First-principles data

Calculations on molybdenum-site titanium in trigonal ordered CrW0.5Mo0.5N2 [P3m1] (1 of 4 replaced) with PBE yield an a-axis length of 2.798 Å, a unit-cell parameter c of 10.85 Å, a doped-site bond distance d_avg, averaged over the 6 nearest neighbours of 2.188 Å and a per-atom volume change ΔV/V_0 of -0.294 %.
Calculations on rhombohedral ordered In0.6Al0.4P0.6As0.4 [R3m] with PBE yield a lowest zone-center optical phonon frequency (negative if imaginary) of 37.45 cm-1.
With HSE06, we obtain for orthorhombic SnTiS4 (110) [Imma] (10.2 Å thick film) a theoretical minimum vertical band gap of 1.686 eV.
Calculations on trigonal Cd6SeS5 [P31m] with LDA (remark: doubtful: it includes the strain energy of another functional's geometry) yield a formation energy per atom of -0.6 eV per atom.
With revTPSS, we obtain for monoclinic ordered PbSn0.5Ge0.5Cl4 [Pm] (remark: doubtful) a conduction-band effective mass of 1.05 m0.
Calculations on Pb substituting for In in TlIn [R-3m] (1 in 16) with PBE yield an a-axis length of 3.470 Å, a unit-cell parameter c of 17.04 Å, a doped-site bond distance d_avg, averaged over the 12 nearest neighbours of 3.494 Å and a per-atom volume change ΔV/V_0 of 0.345 %.
Experimentally, Te (hexagonal, P3121) has a work function of 4.95 eV. With PBE, we obtain for t-tellurium (0001) (21.8 Å thick film) a work function of 4.7 eV.
With PBE, we obtain for a neutral zirconium-on-titanium antisite (site 2 of 3) in monoclinic ordered Zr0.25Ti0.75Si [Pm] (simulation box of 32 atoms) a mean outward relaxation of the nearest neighbours around the defect of 0.053 Å and a largest displacement of a host atom of 0.073 Å.
With r2SCAN, we obtain for a neutral ruthenium-site vacancy in hexagonal Ru3YB2 [P6/mmm] (simulation box of 36 atoms) a DOS within ~0.4 eV of E_F of 0.599 states/eV per atom.
With PBE+D3(BJ), we obtain for monoclinic ordered SiAs0.5P0.5 [Cm] (remark: doubtful) a conduction-band effective mass of 0.36 m0.
Calculations on a nanosheet of orthorhombic indium(I) bromide (InBr) [Cmcm] (layer count 1) with HSE06@PBE yield a CBM depth below vacuum of 2.3 eV.
Calculations on orthorhombic GaIn2P3 (100) [Imm2] (4.0 Å thick film) with PBE+D3(BJ) yield a theoretical band gap of 1.8 eV.
With HSE06, we obtain for trigonal TiSi3C4 [P3m1] a theoretical minimum vertical band gap of 1.796 eV.
Calculations on a neutral Ga-on-Sb antisite in GaAlSb2 [C2/m] (32-atom cell) with r2SCAN yield a DOS within ~0.4 eV of E_F of 0.365 states/eV per atom.
With LDA, we obtain for a neutral tin-on-gold antisite in monoclinic Sn4Cu3Au [C2] (32-atom supercell, referenced to the pure elements) a defect formation energy of 1.4 eV.
With AM05, we obtain for a neutral indium-site vacancy in cubic ordered Sc0.75In0.25N [Pm-3m] (simulation box of 32 atoms) (remark: doubtful) a total spin magnetic moment of the cell of 0.288 μB and a highest spin moment of any atom of 0.015 μB.
Calculations on rhombohedral ordered Sn0.25Si0.75 (11-20) [R3m] (H-terminated 12.2 Å slab) with PBE yield a VBM depth below vacuum of 4.5 eV.
Calculations on a slab model of the (010) surface of Sn8AuPd (thickness: approx. 12 Å, indexing: ordered cell) with rev-vdW-DF2 yield a work function of 4.2 eV.
Calculations on a sheet of 2H-WSSe [P63mc] (2 layers) with rSCAN (remark: doubtful) yield a CBM depth below vacuum of 3.4 eV.
Calculations on a sheet of AgCuF4 [P21/c] (1 layer) with PBE+D2 yield a VBM depth below vacuum of 7.3 eV.
Calculations on rhombohedral CrVF6 [R-3] with rSCAN yield a magnetization M of 0.6 μ_B/atom.
With WC, we obtain for cubic Sn3Sr [Pm-3m] a theoretical band gap of 0.0 eV.
Measurements on GeSe (orthorhombic (GeS-type, Pnma)) find an ionisation energy of 5.47 eV (photoemission). With rev-vdW-DF2, we obtain for a nanosheet of alpha-germanium selenide (3 layers thick) a VBM depth below vacuum of 4.7 eV.
With r2SCAN, we obtain for titanium-site niobium (next to 6 Al and 8 Ti) in monoclinic Al3MoTi4 [Cm] ((100) biaxial strain ε_∥ = -3% (ordered-cell indexing), 25% Nb) a DOS within ~0.4 eV of E_F of 0.810 states/eV per atom.
Calculations on the (111) surface of Ir2P [Fm-3m] (12.9 Å film) with PET-OMat-S (machine-learned potential) yield a surface energy γ of 1.9 J m⁻².
Calculations on monoclinic SnGeSb2Te2Se3 [Cm] with PBE yield a ΔH_mix relative to SnGeSb2Te5 (Cm) and SnGeSb2Se5 (Cm) of 5.199 meV/atom.
With PBE, we obtain for hcp hafnium (10-10) (5.5 Å thick film) (remark: doubtful: it includes the strain energy of another functional's geometry) a surface energy γ of 1.9 J m⁻².
Calculations on Al4P2AsSb [R3m] with PET-MAD-S 1.6 (machine-learned potential) (remark: without LO-TO splitting) yield a top zone-centre optical mode of 435 cm-1.
Calculations on a sheet of Hg2PBr [R3m] (1 layer) with PBE+D3(BJ) yield a DOS within ~0.2 eV of E_F of 0.118 states/eV per atom.
Calculations on a neutral Ge vacancy (next to 1 Ge and 3 Si) in SiGe [P3m1] (32-atom cell) with PBEsol (remark: doubtful) yield a total spin magnetic moment of the cell of 0.327 μB and a highest spin moment of any atom of 0.021 μB.
Calculations on rhombohedral Lu3YO6 [R3] with PBEsol yield a volume per atom of 14 Å^3/atom.
With LDA, we obtain for tetragonal GaBaO2F [P4/mmm] a volume per atom of 12 Å^3/atom.